Computed values

SnGeHfSiO8 (space group Imm2) | GGA-PBEsol | polycrystalline shear wave velocity: 4.081 km s⁻¹ | θ_D^el: 619.4 K
Au2BiSbSe4 (space group Cc, No. 9) | PBE+D4 | electron effective mass: 0.35 m_0
TiWCN (space group P3m1, No. 156), -1% uniaxial strain along [0001] | GGA-PBEsol | calculated bandgap energy: 0.00 eV
BaSr2Zr3O9 (space group P-3m1, No. 164) | rigid-ion Morse (force field) | mean atomic volume: 14.5 Å3/atom
InGaAlN3 (space group Cm) | GGA-PBEsol (remark: without LO-TO splitting) | highest optical phonon frequency at Γ: 692 cm^-1
CrMnSe2 (space group P4/mmm) | HSE | calculated bandgap energy: 0.00 eV
orthorhombic KNbO3 | HSE06@PBE | calculated bandgap energy: 3.81 eV
GaScO3 (space group R-3, No. 148) | SevenNet-0 (machine-learned potential) | minimum optical phonon frequency ω_min at the Γ point (imaginary modes negative): 158.3 cm^-1
YScInN3 (space group I4mm, No. 107), +4.5% biaxial strain in the (110) plane, other dimensions held | GGA-PBE | strain-induced change in total energy: 49.77 meV atom⁻¹ | ⟨σ_∥⟩ (tension positive): 11.62 GPa
CsCl-type HfCo | GGA-PBE (remark: not the ground state; doubtful) | maximum spin magnetic moment on a single atom: 0.855 μB
SiAsCl (space group Ima2, No. 46) | PBE+D3(BJ) | formation energy per atom: -0.09 eV per atom
α-LiAlO2 (space group R-3m), +2.4% biaxial strain in the (0001) plane | rigid-ion Morse (force field) | mean atomic volume: 8.2 Å3/atom; vs experiment: unstrained LiAlO2 (P41212): volume 10.43 Å³/atom (345 K, diffraction)
tetragonal BaTiO3 (space group P4mm), +2.4% biaxial strain in the (110) plane | GGA-PBE | strain along the (110) plane normal: -1.095 %
CsCl-type TaW | GGA-PBE | mean density of states in a window of roughly ±0.4 eV centred on E_F: 0.718 states/eV per atom | relative energy vs. Cmmm ordering: -34.65 meV atom⁻¹
SnZnO2 (space group P4mm, No. 99) | mBJ (remark: doubtful) | hole effective mass m_h* harmonically averaged over directions: 1.017 m_0
ferroelectric LiNbO3, -1.6% uniaxial strain along [0001] | GGA-PBEsol | ε_s: 40.3; vs experiment: unstrained LiNbO3 (R3c): static permittivity 28 (single crystal, along polar axis)
Fe2Pt3Pd3 (space group P4mm, No. 99) | SevenNet-l3i5 (machine-learned potential) | bulk modulus B_0: 220 GPa
ordered Ta1.5Nb1.5Pb (space group R32, No. 155), +2.4% biaxial strain in the (0001) plane, other dimensions held | GGA-PBE | mean density of states in a window of roughly ±0.2 eV centred on E_F: 1.055 states/eV per atom | strain-induced change in total energy: 19.88 meV atom⁻¹ | ⟨σ_∥⟩ (tension positive): 6.969 GPa
NaCl-type AgCl | LDA | unit cell dimension a: 5.355 angstrom | ρ: 6.200 g/cm^3 | mean distance to the closest neighbouring atom: 2.677 angstrom; vs experiment: a = 5.549 Å (chlorargyrite, rock salt, 299 K, X-ray diffraction), density 5.56 g/cm³ (face centered cubic)
SnO2 (space group P42/nmc), on the lattice of ZrO2 | GGA-PBEsol | calculated minimum vertical band gap: 1.110 eV; vs experiment: unstrained SnO2 (P42/mnm): optical gap 3.63 eV (powder, diffuse reflectance)
ordered Ta0.5Nb0.5B (space group Cc, No. 9) | GGA-PBEsol | mean atomic volume: 11.1 Å3/atom
LaAl4 (space group I4/mmm, No. 139) | RPBE | mean density of states in a window of roughly ±0.2 eV centred on E_F: 0.503 states/eV per atom
Na3GdCl6 (space group R-3, No. 148) | PBE+U | maximum spin magnetic moment on a single atom: 6.850 μB
Ag2CuSn (space group P3m1, No. 156) | PBE+rVV10L (remark: doubtful) | mean Fermi speed: 9.256 10⁵ m/s
Zn6S5Te (space group Cm, No. 8), -2% uniaxial strain along [100] | GGA-PBE | calculated bandgap energy: 0.88 eV
CoPt2Ni (space group I-4m2, No. 119) | GGA-PBE (remark: doubtful: it includes the strain energy of another functional's geometry) | formation energy per atom: -0.05 eV per atom
chalcopyrite AgAlTe2, +0.8% biaxial strain in the (001) plane | PET-OMat-S (machine-learned potential) | strain-induced change in total energy: 0.569 meV atom⁻¹ | ⟨σ_∥⟩ (tension positive): 0.345 GPa
Ba3ZrHf2O9 (space group P4/mmm) | GGA-PBEsol (remark: doubtful) | hole effective mass m_h* harmonically averaged over directions: 1.204 m_0
vacancy-ordered double perovskite Cs2HfCl6, on the lattice of Cs2GeCl6 | GGA-PBE (remark: without LO-TO splitting) | highest optical phonon frequency at Γ: 317 cm^-1
Ga2S2Se (space group P-3m1, No. 164), at 2 GPa | r²SCAN | mean density of states in a window of roughly ±0.2 eV centred on E_F: 0.323 states/eV per atom
MoTe2, 2D sheet | GGA-PBE | ionization potential: 4.83 eV
VSe2, 2D sheet, +1.5% biaxial strain in its plane | GGA-PBEsol (remark: not the ground state) | workfunction: 5.08 eV